Crystal & Space group & Case & measured & Method & Remark & Result \\
\hline
Pt₄MoTa & Pmmm, #47 & - & - & vdW-DF3-opt1 & - & computed E_gap 0.0 eV \\
RhNiZn2 & P4/mmm & - & - & DFT-PBEsol & - & electrical resistivity at 300 K 4 uOhm cm \\
MnCu₄Se₄ & I-42m, #121 & at 16 GPa & - & PET-OMat-S (machine-learned potential) & - & atomic volume 17 Å3/atom \\
Cu2TiSnO6 & Pmm2 & - & - & HSEsol & not the ground state & net magnetic moment μ 0.2 μB/atom \\
ZnCd₄S₃Se₂ & R3m, #160 & - & - & DFT-HSE06 & - & computed E_gap 1.8 eV \\
η-Ti3N2 & R-3m & - & - & DFT-PBEsol & without LO-TO splitting & highest Γ-point phonon frequency 562 1/cm \\
ZnHg₄Se₂Te₃ & R3m, #160 & - & - & DFT-r2SCAN & - & lattice parameter a 4.467 Å; unit-cell parameter c 55.02 Å; crystal density 7.381 g/cm³; average nearest-neighbor distance ⟨d_NN⟩ 2.715 Å; shortest Hg–neighbor distance in the first coordination shell 2.654 Å; longest Hg–neighbour distance in the first coordination sphere 2.807 Å \\
PtBa₄P & P2/m, #10 & -1% biaxial strain in the (010) plane & - & DFT-HSE06 & - & atomic volume 48 Å3/atom \\
Al₂Zr & P6/mmm, #191 & -4.5% uniaxial strain along [1-100] & - & DFT-HSE06 & - & lowest zone-center optical phonon frequency (negative if imaginary) 134.7 1/cm \\
HfYB₄ & P6/mmm, #191 & - & - & DFT-PBEsol & without LO-TO splitting & highest Γ-point phonon frequency 771 1/cm \\
Li2NiO2 & Immm & - & volume 9.39 Å³/atom (diffraction) & PET-OMat-S (machine-learned potential) & - & atomic volume 10 Å3/atom \\
Ti₂Ta₂CN & P3m1, #156 & - & - & DFT-HSE06 & - & computed E_gap 0.0 eV \\
ordered W₀.₂₅Mo₀.₇₅N & Cmm2, #35 & - & - & DFT-PBEsol & - & formation energy -0.5 eV/atom \\
BeSe & P4/nmm, #129 & +1% uniaxial strain along [100], other dimensions held & BeSe (F-43m): highest zone-centre phonon 501 cm⁻¹ (film, Raman scattering) & PET-OMAD-S+D3(BJ) (machine-learned potential) & without LO-TO splitting & highest Γ-point phonon frequency 616 1/cm \\
Cu7AgS4 & Cm & - & - & vdW-DF-C09 & doubtful: it relaxed to a cell whose proportions differ from the given one's by over 8% & electronic density of states near the Fermi level (within about 0.4 eV) 0.161 states/eV per atom \\
Ga₄Ti₃HfSb₄ & I4mm, #107 & - & - & DFT-PBEsol & - & lowest zone-center optical phonon frequency (negative if imaginary) 66.07 1/cm \\